First-principles data

We ran vdW-DF-cx on intermetallic CaLa$_2$Co$_2$ in #10 and found that its DOS within ~0.4 eV of E$_F$ is 1.370 states/eV per atom.
We ran WC on ZnInGaSe3Te in P1 and found that its CBM effective mass is 0.11 m_0.
When ZnAl2SnBi4 in I-42m is calculated with HSE, the theoretical bandgap is 0.00 eV.
When intermetallic Pt$_2$PdGa in #69 is calculated with GGA-PBEsol, the bulk modulus B is 223 GPa.
When RhMn in Pm-3m is calculated with r²SCAN, the net magnetic moment μ is 2.07 Bohr magnetons per atom.
When magnesium mercury zinc oxide (MgHg$_2$ZnO$_4$) in #8 is calculated with PBEsol+D3(BJ), the E$_f$ is -1.16 eV atom⁻¹.
We ran HSE on intermetallic RuPt$_2$RhAl$_2$ in #115 (remark: without LO-TO splitting) and found that its top zone-centre optical mode is 410 cm^-1.
We ran HSE on ScMnFe4 in F-43m and found that its E$_f$ is 0.00 eV atom⁻¹.
When B1 Mg3 N3 in #194 (under biaxial strain of +0.75% in the (0001) plane) is calculated with MS1, the E$_{strained}$ − E$_{unstrained}$ is 0.756 meV/atom and the mean biaxial stress (tension positive) is 1.633 GPa.
We ran r²SCAN on As1 Be1 Ge1 P1 in #24 and found that its calculated density is 4.188 g/cm3, its mean nearest-neighbor separation is 2.241 Å, its a-axis lattice constant is 5.283 Å, its unit-cell edge length b is 5.297 Å, its cell length c is 10.63 Å and its average Ge-site bond length (4 nearest neighbors) is 2.380 Å.
When C3 Ge1 Mo1 Ti1 in #156 (+1.6% equibiaxial strain in (0001), other strain components zero) is calculated with GGA-PBEsol, the DOS within ~0.4 eV of E$_F$ is 0.206 states/eV per atom, the E$_{strained}$ − E$_{unstrained}$ is 9.354 meV/atom and the mean biaxial stress (tension positive) is 7.185 GPa.
When tantalum silicide (TaSi) in #187 is calculated with r²SCAN+D3(BJ)-ATM, the ρ$_{0λ}$ within the basal plane is 10.42 10⁻¹⁶ Ω m² and the ρ$_{0λ}$ along c is 12.93 10⁻¹⁶ Ω m².
We ran GGA-PBEsol on Mg2 N3 P1 in #36 (-0.5% [001] uniaxial strain) and found that its static relative permittivity is 9.8.
When ordered Ba$_{0.5}$Sr$_{0.5}$Cl$_2$ in #123 is calculated with DFT-LDA (remark: doubtful: it includes the strain energy of another functional's geometry), the energy of mixing ΔE$_{mix}$ (reference states: SrCl$_2$ and BaCl$_2$, both in space group Fm$\bar{3}$m) is 8.299 meV/atom.
We ran HSE on lithium oxide (LiO) in #187 (pressurized to 4 GPa) and found that its theoretical bandgap is 3.75 eV. Experimentally, LiO (P63/mmc) at ambient pressure has an optical gap of 3.0 eV (powder, 295 K, UV/Vis diffuse reflectance).
When Bi2 Sb1 Sc1 Se2 Te4 in #6 is calculated with rVV10, the harmonic average of the effective mass of holes over crystal directions is 0.615 m_0, the G$_H$ is 18.46 GPa, the isotropic Young's modulus in the Voigt–Reuss–Hill (VRH) scheme is 46.46 GPa, the maximum phonon frequency at Γ (simulation cell) is 203.2 cm^-1, the energy of mixing ΔE$_{mix}$ (reference states: ScSb$_3$Se$_2$Te$_4$ and ScBi$_3$Se$_2$Te$_4$, both in space group Pm) is 1.272 meV/atom and the Poisson's ratio (Hill) is 0.259.
We ran HISS on copper iron antimonide (CuFeSb) in #129 and found that its DOS within ~0.2 eV of E$_F$ is 0.206 states/eV per atom, its spin polarisation near the Fermi level is 21.69 % and its maximum atom-resolved spin moment is 3.077 μ_B. Experimentally, it has an ordered moment of 1.5 μB (for Fe, neutron powder diffraction).
When magnesium cadmium mercury oxide (MgCd$_2$Hg$_2$O$_5$) in #1 is calculated with DFT-LDA, the E$_f$ is -1.11 eV atom⁻¹.
When intermetallic CaMg$_2$Bi$_2$ in #164 (pressurized to 0.5 GPa) is calculated with HSE, the theoretical minimum direct band gap is 1.128 eV.
When BaPdSn2 in R-3m is calculated with HSE, the frequency of the lowest Γ-point optical mode (negative values denote imaginary frequencies) is 75.73 cm^-1.
We ran r²SCAN on Ge1 O8 Si1 Zr2 in #119 (remark: without LO-TO splitting) and found that its top zone-centre optical mode is 974 cm^-1.
We ran TM on Sn5SSe3Te in R3m (remark: doubtful: it includes the strain energy of another functional's geometry) and found that its E$_f$ is -0.42 eV atom⁻¹.
When TaW3Mo4 in Pmmm (on the lattice of TaNb3Mo4) is calculated with rSCAN, the theoretical bandgap is 0.00 eV.
We ran GGA-PBEsol on intermetallic TiNi$_2$Al$_3$ in #123 and found that its DOS within ~0.2 eV of E$_F$ is 0.566 states/eV per atom.